Simulation summary

Calculations on Rh2O3 [R-3c] with vdW-DF2 yield a calculated VBM–CBM gap of 0.56 eV. As measured, it has an optical gap of 1.22 eV (Rh2O3-I, corundum, indirect, weak transition near 830 nm, reflectance).

Calculations on 1T-TiTe2 [P-3m1] with PBE0 yield a calculated VBM–CBM gap of 0.00 eV. Measurements on it find a band gap of 0 eV (metallic, no gap).

With HSEsol, we obtain for monoclinic potassium chlorate(V) a calculated VBM–CBM gap of 7.29 eV. Experimentally, it has a band gap of 8.0 eV (reflection and photoemission yield spectra).

With an optimally tuned hybrid with spin-orbit coupling, we obtain for Sr₄V₂O₄(Se₂O₅)(SeO₃)₄ [Fdd2] (structure relaxed at the r²SCAN level) a calculated VBM–CBM gap of 5.25 eV. In experiments on it, the band gap is 2.66 eV (powder, UV-vis diffuse reflectance).